We ran GW (G₀W₀@PBEsol) on Rb2PdF2Br2 (Pmm2) and found that its theoretical smallest direct gap is 3.791 eV.
When AgIn2Sn (Cm) is calculated with r2SCAN (remark: doubtful), the N(E) within ~0.2 eV of E_F is 0.408 states/eV per atom.
We ran LDA on AgHSe (Aem2) and found that its V/N is 18.5 Å3/atom.
We ran PBEsol on Ca3Zn2P4 (C2/m) and found that its formation enthalpy is -0.89 eV atom⁻¹.
We ran rigid-ion Morse (force field) on B-type Sc2O3 (-0.75% uniaxial strain along [001]) and found that its V/N is 11.6 Å3/atom. Experiment gives unstrained Sc2O3 (Ia-3) a volume of 11.96 Å³/atom (diffraction).
We ran HSE06 on Ag4H3F (I4/mmm) and found that its theoretical band gap is 0.00 eV.
We ran vdW-DF-cx on Ba2IrZnO6 (Fm-3m) (-1% biaxial strain in the (001) plane) (remark: not the ground state) and found that its N(E) within ~0.2 eV of E_F is 0.438 states/eV per atom, its spin polarisation of the electronic states near the Fermi level is 27.71 % and its highest spin magnetic moment among all atomic sites is 1.201 μB.
We ran r²SCAN+D3(BJ)-ATM on YLuO3 (Pnma) (+4.5% biaxial strain in the (001) plane, other dimensions held) and found that its one-third of the trace of the high-frequency dielectric tensor is 4.085 and its long-wavelength index of refraction (isotropic average) is 2.021.
When Ba2SrCaCd (P4/mmm) is calculated with r²SCAN+SOC, the formation enthalpy is -0.01 eV atom⁻¹.
We ran HSE06 on AuCuHgGeS4 (I-4) and found that its theoretical band gap is 0.73 eV.
We ran HSE06 on Ru3Rh (Pm-3m) and found that its theoretical band gap is 0.00 eV.
We ran HSE06 on Zr5Ru3 (P4/mmm) (on the lattice of Ti5Ru3) and found that its theoretical band gap is 0.00 eV.
When RbCdSbBr3Cl3 (P1) (+1.6% uniaxial strain along [100]) is calculated with HSE06+BSE, the binding energy of the lowest Q = 0 exciton is 0.928 eV, the lowest dipole-allowed exciton energy is 3.039 eV and the refractive index n at 589 nm with electron-hole interaction is 2.223.
When Nb2CN (Amm2) is calculated with PBEsol, the dimensionless electron–phonon coupling λ_el-ph is 0.626 and the electronic mean free path at T = 300 K is 3.456 nm.
We ran PBEsol on Cs2PtF4Cl2 (I4/mmm) (-1% uniaxial strain along [001]) and found that its theoretical smallest direct gap is 1.996 eV.
When CaCd2As2 (I4/mmm) (on the lattice of CaAg2As2) is calculated with r2SCAN, the N(E) within ~0.2 eV of E_F is 0.201 states/eV per atom, the direction-averaged Drude plasma frequency is 3.804 eV, the Drude plasma frequency for light polarized in the basal plane is 2.560 eV, the c-axis Drude plasma frequency is 5.504 eV, the orientation-averaged ρλ product is 29.32 10⁻¹⁶ Ω m² and the ρ_0λ within the basal plane is 50.36 10⁻¹⁶ Ω m².